Simulation summary

With TASK, we obtain for Pb3CdSe4 in #38 (at p = 2 GPa) (remark: doubtful) an extinction coefficient at 589 nm of 0.146.
With DFT-HSE06, we obtain for GaAl3P2Sb2 in #8 a calculated direct gap Eg,dir of 1.083 eV.
With DFT-r2SCAN, we obtain for VCoSi in #216 a calculated direct gap Eg,dir of 1.362 eV.
With DFT-HSE06, we obtain for IrNiCu2 in #12 (+2% biaxial strain in (100), no Poisson relaxation) a calculated band gap Eg of 0.0 eV.
Calculations on UAgSn in #194 with DFT-PBEsol yield a vt (polycrystal) of 1.950 km s⁻¹ and a Debye temperature from elastic constants of 234.8 K.
Calculations on TaW7 in #71 with AM05 (remark: doubtful: it includes the strain energy of another functional's geometry) yield a formation energy of 0.0 eV atom⁻¹.
With DFT-HSE06, we obtain for MgCo2Si in #225 a N(E) within ~0.2 eV of EF of 0.211 states/eV per atom and an average electron speed at the Fermi level of 3.820 10⁵ m/s.
With PBE0, we obtain for CaMgGe in #189 (remark: doubtful: the run may have ended in a false, metastable or unconverged electronic or spin state) a calculated band gap Eg of 0.3 eV.
With r2SCAN+rVV10, we obtain for Mn2Co4AlGe in #123 (under uniaxial strain of +3% in the [001] direction) a N(E) within ~0.2 eV of EF of 0.465 states/eV per atom, a spin polarization ratio near the Fermi energy of 56.15 % and a largest single-site spin moment (m_max) of 3.116 μ_B.
With DFT-HSE06, we obtain for BaFeMnP2 in I-4m2 (remark: doubtful: this method may have relaxed the cell to another structure than the given one) an average volume per atom of 21 Å^3/atom.
Calculations on LaW2SiGeC in P4mm with DFT-HSE06 yield a N(E) within ~0.2 eV of EF of 0.273 states/eV per atom, a VRH shear modulus G of 123.0 GPa, an isotropic Young's modulus in the Voigt–Reuss–Hill (VRH) scheme of 303.0 GPa, a C11 of 439.9 GPa, a C12 of 84.98 GPa and a C13 of 91.22 GPa.
Calculations on C14H12O8S4 in #2 (at p = 3 GPa) with r2SCAN+D3(BJ) yield an average volume per atom of 9 Å^3/atom. Experimentally, C14H12O8S4 (P-1) at ambient pressure has a volume of 11.43 Å³/atom (100 K, diffraction).
Calculations on LiZnIn2 in R-3m with PET-MAD-S 1.6 (machine-learned potential) yield a frequency of the lowest Γ-point optical mode (negative values denote imaginary frequencies) of 47.75 cm⁻¹.
Calculations on Ir2HgGa in #225 with vdW-DF-cx yield a C44 of 42.49 GPa, a Poisson's ratio νH in the Hill approximation of 0.419, a speed of sound (longitudinal, polycrystalline) of 3.960 km s⁻¹, a vt (polycrystal) of 1.477 km s⁻¹ and a Debye temperature from elastic constants of 199.5 K.
Calculations on CrAu3 in P63/mmc (spins parallel) with DFT-r2SCAN yield a N(E) within ~0.4 eV of EF of 0.435 states/eV per atom, a spin polarization ratio near the Fermi energy of 22.05 % and a largest single-site spin moment (m_max) of 3.606 μ_B.
Calculations on HfSnPtS6 in #156 with GW (G0W0 from r2SCAN) yield a calculated band gap Eg of 1.6 eV.
Calculations on FePt6Ni in #123 (-2% biaxial strain parallel to (001)) with EAM (force field) yield an average volume per atom of 14 Å^3/atom.
Calculations on NaCdCl3 in #148 with MACE-MPA-0 (machine-learned potential) yield a VRH shear modulus G of 9.12 GPa, an isotropic Young's modulus in the Voigt–Reuss–Hill (VRH) scheme of 24.31 GPa, a C11 of 40.47 GPa, a C12 of 20.66 GPa, a C13 of 16.44 GPa and a C33 of 32.25 GPa.
Calculations on Mg2InSbO6 in R3 (-2% uniaxial strain along [0001]) with DFT-r2SCAN yield a lowest photon energy hν with α ≥ 10 μm⁻¹ of 4.197 eV, a 589 nm reflectivity of 10.28 %, a n(589 nm) of 1.944, an extinction coefficient at 589 nm of 0.000, a n(193 nm) of 2.093 and an extinction coefficient at 193 nm of 0.446.
Calculations on Ti3NiS6 in #148 with PBEsol+DMFT yield a maximum long-time d-shell magnetic moment in the paramagnetic phase of 0.315 μ_B, a highest instantaneous on-site magnetic moment of the d electrons of 1.503 μ_B and a quasiparticle mass enhancement factor m*/mb of 1.452.
With DFT-PBEsol, we obtain for Hg2SnGeSb3P in #1 (at p = 4 GPa) a longest Sb bond length in the first coordination shell of 2.941 Å and a change in cell volume of -10.17 %.
With DFT-HSE06, we obtain for hexalithium uranate (Li6UO6) in #166 (+1% biaxial strain parallel to (0001)) a calculated direct gap Eg,dir of 4.066 eV.
With DFT-r2SCAN, we obtain for zinc monoxide (ZnO) in #156 an average volume per atom of 12 Å^3/atom. As measured, ZnO (P63mc) has a volume of 11.90 Å³/atom (293 K, diffraction).
Calculations on Nb2RuIrO8 in #44 with DFT-r2SCAN yield an average volume per atom of 11 Å^3/atom.